PBE gives the (010) surface of CaAg (Cmcm) (5.7 Å film) a work function of 2.6 eV.
PBE+D3 predicts that the (110) face of ordered K0.5Rb0.5Au (#225) (11.6-Å-thick slab) has an electron affinity of 2.0 eV.
PET-OMat-S (machine-learned potential) predicts that LaCu2Pt3 (Cmmm) has a formation energy of -0.7 eV/atom.
HSE06@PBE predicts that the (10-10) face of AlIn2Ga3As6 (#157) (18.4-Å-thick slab) has an ionization energy of 5.2 eV.
PBEsol predicts that the (100) face of MnFe6 (#12) (4.4-Å-thick slab) (remark: doubtful: it includes the strain energy of another functional's geometry) has a surface energy of 3.4 J/m2.
PBE0@PBE gives ordered AlSb0.75As0.25 (#215) a theoretical widest gap near the Fermi level of 1.971 eV and a theoretical gap between filled and empty levels of 1.971 eV.
MACE-MPA-0 (machine-learned potential) predicts that Zn incorporated on the Li sublattice (Zn_Li) (4-fold site) in LiH2N (#5) (on 1 of 8 sublattice sites) has a substitution energy of 1.2 eV.
MACE-MPA-0 (machine-learned potential) predicts that fcc Ag has a volume of 18 Å³/atom. In the lab, it shows a volume of 16.87 Å³/atom (diffraction).
PBE predicts that a nanosheet of ordered NbSTe0.25Se0.75 has a theoretical band gap of 0.0 eV.
PBEsol predicts that the (001) face of RbBSe3 (#14) (11.9-Å-thick slab) has an electron affinity of 3.1 eV.
LDA (VWN) gives Cl incorporated on the Se sublattice (Cl_Se) (site 1 of 4) in Bi3TeSe2 (#156) (x_Cl = 25%) a theoretical gap between filled and empty levels of 0.000 eV.
PBE+D3(BJ) predicts that a sheet of Al2TeSe (R3m) (3 layers) has a mean distance to the nearest neighbour of 2.549 Å, a height between the outermost atoms of 21.61 Å and a mean spacing of the layers of 8.298 Å.
PBEsol gives neutral Se on the Te site (Se_Te) (site 1 of 2) in Ge7SeTe6 (#146) (28-atom host supercell, chemical potentials taken from the elemental phases) a formation energy of -0.3 eV.
PBE predicts that the (001) face of cuprostibite (Cu2Sb) (18.4-Å-thick slab) (remark: doubtful) has a density of states within about 0.2 eV of the Fermi level of 0.383 states/eV per atom.
LDA gives Pt3Se4Te2 (#156) a density of states within about 0.2 eV of the Fermi level of 0.328 states/eV per atom.
PBE+rVV10L predicts that a (100) film of CoFe (about 8 Å thick) has a theoretical band gap of 0.0 eV.
PBE0@PBE predicts that GeTe (#8) (at a (11-20) biaxial strain of -1.5%) has a theoretical widest gap near the Fermi level of 0.952 eV and a theoretical gap between filled and empty levels of 0.952 eV. In the lab, unstrained GeTe (amorphous) shows an optical gap of 0.7 eV (298 K, Tauc gap).
PBE+D3(BJ) predicts that a neutral Se vacancy (V_Se) in cadmoselite (CdSe) (Cd-rich case, periodic cell with 36 atoms) (remark: doubtful: it includes the strain energy of another functional's geometry) has a formation energy of 1.4 eV.
PBE predicts that the (11-20) face of ordered In0.5Ga0.5Sb0.5As0.5 (#156) (8.7-Å-thick slab) has an ionization energy of 4.9 eV.
SevenNet-0 (machine-learned potential) gives La8O8TeSSe2 (#12) a formation energy of -3.1 eV/atom.
PBEsol gives neutral Al on the Ga site (Al_Ga) in In2Ga2Al3P7 (#119) (periodic cell with 28 atoms) a mean outward shift of the defect site's first shell of neighbours of 0.004 Å and a largest shift of a host atom of 0.005 Å.
r2SCAN+D3(BJ)-ATM gives the (100) surface of SrCl2 (Pnnm) (9.9 Å film) an ionization energy of 7.7 eV.
PET-OMat-S (machine-learned potential) gives Sb substituting for Ge (site 2 of 2) in Ge3SiO8 (C2) (1 in 6) a substitution energy of 2.2 eV.
PBE predicts that Li incorporated on the Cu sublattice (Li_Cu) in lautite (CuAsS) (#62) (on 1 of 8 sublattice sites) has a density of states within about 0.4 eV of the Fermi level of 0.092 states/eV per atom.